First-principles data

## InGa3P2Sb2 (P-4m2)
LAK results
cell volume per atom: 27.1 A^3/atom

## InGa2P2As (I-4m2)
DFT (r2SCAN) results
cell volume per atom: 22.8 A^3/atom

## In4AlPAs4 (R3m)
PBEsol0 results
cell volume per atom: 26.0 A^3/atom

## Ba₆Sr₂MgCa₃ (Imm2), ε_[100] = -0.75%, uniaxial
DFT-PBEsol results
cell volume per atom: 48.3 A^3/atom

## SrMg₂AuGa (I4mm)
MS2 results
cell volume per atom: 23.9 A^3/atom

## TaCoCuAl (F4̄3m)
DFT (r2SCAN) results
cell volume per atom: 13.2 A^3/atom

## Ir2RhAl3 (Cmmm), +1% biaxial strain in the (001) plane
SCAN+rVV10 results
cell volume per atom: 13.1 A^3/atom

## TaW2Cr (Imm2)
AM05 results
cell volume per atom: 15.0 A^3/atom

## ZnSc2O (R3m)
DFT-PBEsol results
cell volume per atom: 15.0 A^3/atom

## ZrMoZn₄ (F4̄3m)
rMS-RPBEl results
cell volume per atom: 15.0 A^3/atom

## YScAl2N4 (R3m), -1.6% biaxial strain in the (10-10) plane
DFT-PBEsol results
cell volume per atom: 10.3 A^3/atom

## BaMgAsBr (P4/nmm), +2% biaxial strain in the (110) plane
vdW-DF results
cell volume per atom: 32.4 A^3/atom

## LuYInGa (P4mm)
MACE-MPA-0 (machine-learned potential) results
remark: doubtful: it relaxed to a cell whose proportions differ from the given one's by over 8%
cell volume per atom: 24.3 A^3/atom

## LaSCl (Pnma)
PET-MAD-S 1.6+D3(BJ) (machine-learned potential) results
cell volume per atom: 23.5 A^3/atom
observed: LaSCl (Pbcm): volume 28.01 Å³/atom (diffraction)

## ZnPb₂I₆ (C2/m)
rVV10 results
cell volume per atom: 40.0 A^3/atom

## InGa2B2Sb5 (R3m)
PET-OMAD-S (machine-learned potential) results
cell volume per atom: 24.9 A^3/atom